Simulation summary

Compound	Symmetry	Case	Theory	Remark	Highest phonon wavenumber at q = 0 (without LO–TO splitting) [cm-1]	experimental value
rock-salt AgBr	-	+0.5% equibiaxial strain in (111)	PBEsol	without LO-TO splitting	87	unstrained AgBr (Fm-3m): highest zone-centre phonon 85 cm⁻¹ (25 K, far-infrared reflection)
cobalt nickel silicide CoNi₄Si₁₀	I4/m, no. 87	-	LDA	without LO-TO splitting	417	-
magnesium cadmium zinc oxide MgCd₂ZnO₄	P3m1, no. 156	-	MACE-MPA-0+D3(BJ) (machine-learned potential)	without LO-TO splitting	561	-
barium aluminum niobium oxide Ba₂AlNbO₆	Fm3̄m, no. 225	-	RPBE	without LO-TO splitting	714	-
GeMg₂Na₂Se	Pmm2, no. 25	-	SevenNet-l3i5 (machine-learned potential)	doubtful: it relaxed to a cell whose proportions differ from the given one's by over 8%; without LO-TO splitting	347	-
GaSb₃Se₄Te₂	-	nanosheet, in-plane εxx = εyy = +3%	PET-OMAD-S+D3(BJ) (machine-learned potential)	without LO-TO splitting	249	-
alpha-GeTe	R3m, no. 160	-1% equibiaxial strain in (112̄0)	SevenNet-0 (machine-learned potential)	without LO-TO splitting	124	unstrained GeTe (rhombohedral, R3m): highest zone-centre phonon 122 cm⁻¹ (A1 mode, Raman)
O₂Si	I4₁/amd, no. 141	+1.5% equibiaxial strain in (100)	PBEsol	without LO-TO splitting	939	unstrained O2Si (rutile (stishovite), P42/mnm): highest zone-centre phonon 967 cm⁻¹ (Raman scattering)
N₂SiZn	R3m, no. 160	+1.6% equibiaxial strain in (0001)	PET-MAD-S 1.6+D3(BJ) (machine-learned potential)	without LO-TO splitting	1012	-
LiNOSn	Pca2₁, no. 29	-	MACE-MPA-0 (machine-learned potential)	without LO-TO splitting	649	-
LiHSbNbO6	R3	-	SevenNet-l3i5+D3(BJ) (machine-learned potential)	without LO-TO splitting	1263	-
KLiTa2O6	R3	+1.5% biaxial strain in the (0001) plane	PBEsol	without LO-TO splitting	935	-